Crystal & Symmetry & System & Functional & Remark & Result & lab value \\
\hline
cesium hexabromostannate & No. 225 & at the lattice parameters of Cs$_{2}$SnI$_{6}$ & DFT-LDA & - & calculated minimum direct band gap 1.307 eV & - \\
B2 ruthenium aluminide & - & - & DFT-LDA & - & calculated density 8.224 g/cc; average nearest-neighbor distance ⟨d$_{NN}$⟩ 2.561 Å; a-axis lattice constant 2.957 Å; average Ru-site bond length (8 nearest neighbors) 2.561 Å & density 7.87 g/cm³ (CsCl type (B2), theoretical density), a = 2.992 Å (diffraction) \\
AgRbO & No. 139 & -0.5% equibiaxial strain in (100) & DFT (PBEsol) & - & m$_{e}$* 0.49 m0 & - \\
InScN$_{2}$ & No. 156 & +1.5% equibiaxial strain in (0001) & DFT-LDA & - & one-third of the trace of the high-frequency dielectric tensor 7.055 & - \\
Ta$_{2}$LiCsO$_{6}$ & No. 225 & - & MACE-MPA-0+D3(BJ) (machine-learned potential) & - & mean atomic volume 13.2 A^3/atom & - \\
cubic Laves phase Co$_{2}$Ta & - & - & r2SCAN meta-GGA & - & net spin moment 1.03 μB/atom & - \\
Cs4MgNi3F12 & R-3m & - & PBE+U & - & E$_{form}$ -2.84 eV/atom & - \\
h-tungsten(VI) oxide & No. 191 & - & MACE-MPA-0 (machine-learned potential) & - & mean atomic volume 15.7 A^3/atom & volume 14.99 Å³/atom (diffraction) \\
HfZr$_{4}$N$_{5}$ & No. 166 & - & r2SCAN meta-GGA & - & D(E) averaged from about 0.2 eV below to about 0.2 eV above E$_{F}$ 0.315 states/eV per atom & - \\
Ni$_{5}$CoFeMn & No. 25 & - & MEAM (force field) & - & bulk modulus B$_{0}$ 186 GPa & - \\
InGaZnO4 & R3m & -3% uniaxial strain along [0001] & DFT (PBEsol) & - & mean atomic volume 11.6 A^3/atom & - \\
Ge$_{2}$S$_{3}$Se & No. 156 & - & PBE+D3(BJ) & - & mean atomic volume 20.0 A^3/atom & - \\
InGe2TaTe8 & Cm & - & PBE+D3(BJ) & - & shortest bond length from In to its first coordination sphere 2.824 Å; distance from In to its farthest first-shell neighbor 2.990 Å & - \\
BiSn$_{2}$KF$_{2}$ & No. 187 & under 2 GPa & DFT-LDA & - & D(E) averaged from about 0.2 eV below to about 0.2 eV above E$_{F}$ 0.373 states/eV per atom & - \\
half-Heusler BiPtLu & - & - & r2SCAN meta-GGA & - & D(E) averaged from about 0.4 eV below to about 0.4 eV above E$_{F}$ 0.060 states/eV per atom & - \\
rhombohedral ordered AlTe$_{0.25}$Se$_{0.25}$S$_{0.5}$ & No. 160 & - & PBE+D3(BJ) & - & E$_{form}$ -0.64 eV/atom & - \\
tin monoselenide & - & isolated sheet & HSEsol & - & calculated energy gap 1.31 eV & - \\
CdCo2O3 & P3m1 & at 16 GPa & DFT (PBE) & - & D(E) averaged from about 0.2 eV below to about 0.2 eV above E$_{F}$ 0.633 states/eV per atom; spin polarisation of the electronic states near the Fermi level -45.06 %; largest atomic spin magnetic moment 2.351 Bohr magnetons & - \\
TlCuO$_{2}$ & No. 123 & at 12 GPa, starting from the P4/mmm structure & PBE+D4+U & - & avg. Fermi velocity v$_{F}$ 5.778 10⁵ m/s & - \\
Al$_{7}$PAs$_{6}$ & No. 44 & - & r2SCAN meta-GGA & - & calculated minimum direct band gap 1.802 eV & - \\
Pb2FeTaO6 & Pmm2 & at 1.5 GPa & DFT (PBE) & - & D(E) averaged from about 0.2 eV below to about 0.2 eV above E$_{F}$ 0.265 states/eV per atom; spin polarisation of the electronic states near the Fermi level -52.38 %; largest atomic spin magnetic moment 3.540 Bohr magnetons & Pb2FeTaO6 (alloy, R3m) at ambient pressure: ordered moment 3.08 μB (for Fe, 10 K, neutron powder diffraction) \\
CrVO4-type PVO$_{4}$ & - & ε$_{biax}$ = -2.25% in the (001) plane, all other strains zero & PET-OMat-S (machine-learned potential) & - & elastic strain energy 10.64 meV atom⁻¹; average in-plane stress (tensile positive) -7.043 GPa & - \\
Ga$_{2}$TlP$_{3}$ & No. 119 & - & DFT-LDA & - & calculated minimum direct band gap 0.576 eV & - \\
copper(II) chloride & No. 225 & - & PBE+D3 & - & D(E) averaged from about 0.2 eV below to about 0.2 eV above E$_{F}$ 1.569 states/eV per atom; avg. Fermi velocity v$_{F}$ 1.695 10⁵ m/s & - \\
Ga$_{5}$P$_{3}$Sb$_{2}$ & No. 160 & at the lattice parameters of In$_{5}$P$_{3}$Sb$_{2}$ & r2SCAN meta-GGA & - & calculated energy gap 0.00 eV & - \\
CoPt & Pm-3m & - & r2SCAN+rVV10 & without LO-TO splitting & highest Γ-point phonon frequency 202 cm^-1 & - \\
Sn$_{2}$Ge$_{5}$Si & No. 121 & -1% equibiaxial strain in (001) & DFT-LDA & - & elastic strain energy 1.850 meV atom⁻¹; average in-plane stress (tensile positive) -1.241 GPa & - \\
MgPbCs$_{2}$Br$_{6}$ & No. 123 & - & DFT (PBEsol) & - & m$_{e}$* 0.42 m0 & - \\
MoTaS$_{4}$ & No. 187 & -1.5% equibiaxial strain in (0001) & rSCAN & - & D(E) averaged from about 0.2 eV below to about 0.2 eV above E$_{F}$ 0.375 states/eV per atom & - \\
FeMnLi$_{2}$O$_{4}$ & No. 3 & - & DFT (PBEsol) & doubtful & c-axis length 4.102 Å; distance from Fe to its farthest first-shell neighbor 2.116 Å & - \\
Ti$_{3}$HfN$_{4}$ & No. 166 & - & PET-OMAD-S (machine-learned potential) & - & E$_{form}$ -1.94 eV/atom & - \\
GaScB$_{2}$N$_{4}$ & No. 111 & ε_[110] = +1.6%, uniaxial & DFT (PBEsol) & - & a-axis lattice constant 4.028 Å; c-axis length 4.434 Å; calculated density 4.441 g/cc; average nearest-neighbor distance ⟨d$_{NN}$⟩ 1.731 Å; shortest bond length from N to its first coordination sphere 1.640 Å; distance from N to its farthest first-shell neighbor 1.665 Å & - \\